With r2SCAN, we obtain for Pt₂Al (Pnma, No. 62) a mean atomic volume of 14.6 A^3/atom.
Calculations on SnI₂O₆F₂ (P2₁, No. 4) with CHGNet 0.3.0+D3(BJ) (machine-learned potential) yield a mean atomic volume of 14.8 A^3/atom. Experiment gives it a volume of 14.82 Å³/atom (293 K, diffraction).
Calculations on Rb₃AuSn₄ (Pmmn, No. 59) with PBEsol yield a mean atomic volume of 38.2 A^3/atom.
With r2SCAN, we obtain for TaMo₂Si₄ (Amm2, No. 38) a mean atomic volume of 14.1 A^3/atom.
Calculations on HfFeGa₅ (P4/mmm, No. 123) with r2SCAN yield a mean atomic volume of 15.7 A^3/atom.
With PBEsol, we obtain for ordered GaP₀.₅Sb₀.₅ (Pmn2₁, No. 31) a mean atomic volume of 23.9 A^3/atom.
Calculations on NaCu₄Se₂S₂ (P3m1, No. 156) with PET-OMat-S (machine-learned potential) yield a mean atomic volume of 18.3 A^3/atom.
Calculations on WPd₆Ga (P4/mmm, No. 123) with r2SCAN yield a mean atomic volume of 14.8 A^3/atom.
Calculations on MgH2OCl2 (Pnma) with HSE06 yield a mean atomic volume of 15.6 A^3/atom.
Calculations on AgCuNiSn (Ama2, No. 40) with r2SCAN yield a mean atomic volume of 15.1 A^3/atom.
With r2SCAN, we obtain for Ti₂GaGe₃ (Pm, No. 6) a mean atomic volume of 15.9 A^3/atom.
With r2SCAN, we obtain for Pd₄AgO₈ (C2/m, No. 12) a mean atomic volume of 13.8 A^3/atom.